Q: What does PET-OMAD-S (machine-learned potential) give for HgPtMg₂ [P6₃/mmc]?
A: The elastic tensor component C44 is 15.14 GPa.

Task: estimate the MACE-MPA-0 (machine-learned potential) result for Ru₃SrBa₂O₉ [P4/mmm].
Answer: elastic tensor component C44 69.57 GPa, ν (Hill average) 0.337, longitudinal sound velocity vl (polycrystalline) 5.955 km s⁻¹, aggregate shear-wave velocity VS 2.955 km s⁻¹ and θD from the mean sound velocity 418.4 K

Q: What does MACE-MPA-0+D3(BJ) (machine-learned potential) give for ordered In₀.₅Ga₀.₅Se₀.₇₅Te₀.₂₅ [P3m1]?
A: The elastic tensor component C44 is 11.80 GPa.

Q: What does PET-MAD-S 1.6 (machine-learned potential) give for ordered Cs₀.₅Rb₀.₅Cl [P4/mmm]?
A: The elastic tensor component C44 is 5.75 GPa.

Task: estimate the PET-OMAD-S (machine-learned potential) result for P₂Se [I4₁/amd].
Answer: elastic tensor component C44 67.06 GPa, ν (Hill average) 0.221, longitudinal sound velocity vl (polycrystalline) 6.039 km s⁻¹, aggregate shear-wave velocity VS 3.615 km s⁻¹ and θD from the mean sound velocity 464.2 K

Measurements on Al (Fm-3m) find a C44 of 28 GPa (fcc, single crystal, 300 K, literature measurements).
Task: estimate the DFT-LDA result for aluminum.
Answer: elastic tensor component C44 33.07 GPa

Task: estimate the GGA-PBEsol result for Ga₃As₂Sb [P3m1].
Answer: elastic tensor component C44 33.08 GPa, ν (Hill average) 0.257, Vickers hardness predicted by an empirical model 5.367 GPa, longitudinal sound velocity vl (polycrystalline) 4.488 km s⁻¹, aggregate shear-wave velocity VS 2.567 km s⁻¹ and θD from the mean sound velocity 291.7 K

Q: What does RPBE give for simple cubic Bi [Pm-3m] (at 0.5 GPa)?
A: The elastic tensor component C44 is 6.01 GPa.

Task: estimate the EAM (force field) result for Al₂AgTi [P4/mmm] (remark: doubtful: it relaxed to a cell whose proportions differ from the given one's by over 8%).
Answer: elastic tensor component C44 27.73 GPa, ν (Hill average) 0.378, longitudinal sound velocity vl (polycrystalline) 4.734 km s⁻¹, aggregate shear-wave velocity VS 2.098 km s⁻¹ and θD from the mean sound velocity 272.8 K

Task: estimate the PET-OMAD-S (machine-learned potential) result for SnNb2CGe2 [I-4m2].
Answer: elastic tensor component C44 29.79 GPa, ν (Hill average) 0.372, longitudinal sound velocity vl (polycrystalline) 3.917 km s⁻¹, aggregate shear-wave velocity VS 1.767 km s⁻¹ and θD from the mean sound velocity 218.8 K

Q: What does PET-MAD-S 1.6 (machine-learned potential) give for Hf5C2N3 [R-3m]?
A: The elastic tensor component C44 is 178.9 GPa, the ν (Hill average) is 0.215, the longitudinal sound velocity vl (polycrystalline) is 5.663 km s⁻¹, the aggregate shear-wave velocity VS is 3.412 km s⁻¹ and the θD from the mean sound velocity is 490.6 K.

Q: What does PET-MAD-S 1.6+D3(BJ) (machine-learned potential) give for Zr₃Si₃N₈ [P6̄]?
A: The elastic tensor component C44 is 36.55 GPa, the ν (Hill average) is 0.348, the longitudinal sound velocity vl (polycrystalline) is 6.242 km s⁻¹, the aggregate shear-wave velocity VS is 3.012 km s⁻¹ and the θD from the mean sound velocity is 425.0 K.

Q: What does GGA-PBE give for B2 LiMg?
A: The elastic tensor component C44 is 28.66 GPa, the ν (Hill average) is 0.233, the longitudinal sound velocity vl (polycrystalline) is 6.132 km s⁻¹, the aggregate shear-wave velocity VS is 3.619 km s⁻¹ and the θD from the mean sound velocity is 438.7 K.

In the lab, WC (P-6m2) shows a longitudinal speed of sound of 6655 m/s, a transverse speed of sound of 4.3 km/s (ceramic, hot-pressed, 2.8 wt% W2C, about 1% porosity) and a Debye temperature of 617 K (from elastic constants, per gram-atom of alloy). In the lab, WC (hexagonal, P-6m2) shows a Poisson's ratio of 0.22.
Q: What does RPBE give for zinc blende tungsten carbide?
A: The elastic tensor component C44 is 21.06 GPa, the ν (Hill average) is 0.448, the longitudinal sound velocity vl (polycrystalline) is 4.944 km s⁻¹, the aggregate shear-wave velocity VS is 1.522 km s⁻¹ and the θD from the mean sound velocity is 218.7 K.

As measured, Ta (Im-3m) at ambient pressure has a C44 of 82.6 GPa (single crystal), a longitudinal speed of sound of 4240 m/s (293 K), a transverse speed of sound of 2.031 km/s (298 K, quasi-isotropic) and a Debye temperature of 250 K (calorimetric, low-temperature limit). As measured, Ta (bcc, Im-3m) at ambient pressure has a Poisson's ratio of 0.34 (298 K).
Task: estimate the GGA-PBE result for α-tantalum (at 2 GPa).
Answer: elastic tensor component C44 80.17 GPa, ν (Hill average) 0.345, longitudinal sound velocity vl (polycrystalline) 4.246 km s⁻¹, aggregate shear-wave velocity VS 2.064 km s⁻¹ and θD from the mean sound velocity 262.8 K

Q: What does PET-OMat-S (machine-learned potential) give for ordered Ge₂.₅Sn₀.₅N₄ [I4̄]?
A: The elastic tensor component C44 is 116.2 GPa.